First-principles data

r2SCAN gives TiMo3C2N2 (P3m1) (remark: doubtful: it includes the strain energy of another functional's geometry) an enthalpy of formation of -0.51 eV per atom.
PBEsol predicts that the (11-20) surface plane of RuCoCu2 (P3m1) (5.1 Å film) has an E_vac − E_F of 4.50 eV.
PBE+D3 gives a neutral bromine vacancy in Li2BrI (P3m1) (36-atom cell, from the pure elements) (remark: doubtful: it includes the strain energy of another functional's geometry) an E_f of 4.60 eV.
PBE gives SiAs2O7 (P2_1/c) an average volume per atom of 11.1 Å³/atom.
PBEsol gives the (001) surface plane of rocksalt TiN (Fm-3m) (14.7 Å film) a surface energy γ of 1.52 J/m^2.
rev-vdW-DF2 gives a 2D slab of TaWS4 (Cm) (1 layer) a near-Fermi-level density of states (DOS, window half-width ≈ 0.2 eV) of 0.386 states/eV per atom.
revTPSS gives a neutral magnesium vacancy in MgCuSn (F-43m) (24-atom cell) a near-Fermi-level density of states (DOS, window half-width ≈ 0.4 eV) of 0.381 states/eV per atom.
r2SCAN gives the (110) surface plane of chalcopyrite MgSiAs2 (10.5 Å film) a theoretical band gap of 1.14 eV. Experiment gives bulk MgSiAs2 (I-42d) a band gap of 1.83 eV.
PBE predicts that CsCl-type RuSi (remark: doubtful) has a near-Fermi-level density of states (DOS, window half-width ≈ 0.2 eV) of 0.140 states/eV per atom.
PBEsol gives the (10-10) surface plane of IrCuAl2 (P6_3mc) (3.6 Å film) an E_vac − E_F of 4.56 eV.
PBEsol predicts that a neutral nitrogen vacancy in Al2NP (R3m) (28-atom cell) (remark: doubtful: the moment doesn't fit the electron count, so bands are partly filled on this k-mesh) has a total spin magnetic moment of the cell of 0.778 μ_B and a maximum local spin moment of 0.031 μ_B.
WC gives the (110) surface plane of WMo (P4/mmm) (4.5 Å film) a near-Fermi-level density of states (DOS, window half-width ≈ 0.2 eV) of 0.920 states/eV per atom.
r2SCAN predicts that a neutral magnesium vacancy in MgCuP (Pnma) (24-atom cell) has a mean radial shift ⟨Δr⟩ of the defect's first neighbours (negative if inward) of -0.004 Å and a greatest distance moved by any host atom of 0.109 Å.
PBE predicts that a 2D slab of Hf4PtS8TeSe (remark: doubtful: the cell and its end members may not have kept one structure) has a ΔE_mix vs. isostructural 2D Hf4PtS8Se2 and 2D Hf4PtS8Te2 of 1.910 meV per atom.
PBEsol predicts that the (100) surface of RuNi7Si4 (C2/m) (15.2 Å film) has a theoretical band gap of 0.00 eV.
PBE+D3 predicts that LiBiCl4 (C2/m) (remark: doubtful: it includes the strain energy of another functional's geometry) has an enthalpy of formation of -1.35 eV per atom.
r2SCAN predicts that a neutral copper vacancy (16-fold site) in cubic LuCu5 (24-atom cell) has a near-Fermi-level density of states (DOS, window half-width ≈ 0.4 eV) of 0.438 states/eV per atom.
LDA predicts that copper on the iridium site in PdCoIr2Si8 (Cmmm) (1 in 4) has a cell parameter a of 7.865 Å, a b of 11.17 Å, a length of lattice vector c of 3.890 Å, a mean distance between the dopant and its 8 nearest neighbours of 2.416 Å and a change in average atomic volume of -0.987 %.
PBE gives the (110) surface plane of L10 NiZn (3.8 Å film) an E_vac − E_F of 4.40 eV.
PBEsol gives the (11-20) surface plane of Cr2Te3 (R-3) (13.5 Å film) a surface energy γ of 0.68 J/m^2.
LDA gives the (100) surface plane of CaZnBiF (P4/nmm) (8.4 Å film) (remark: doubtful: it includes the strain energy of another functional's geometry) a surface energy γ of 0.49 J/m^2.
PBEsol predicts that WO3 (Pm-3m) has a cell parameter a of 3.808 Å. As measured, it has a = 3.772 Å (powder).
WC gives the (100) surface plane of InBi (P4/nmm) (14.9 Å film) an E_vac − E_F of 4.12 eV.
HSE06@PBE predicts that the (001) surface plane of trirutile-type MgTa2O6 (4.6 Å film) has a theoretical band gap of 3.64 eV. In experiments on bulk MgTa2O6 (P42/mnm), the band gap is 4.28 eV (absorption edge in optical transmission).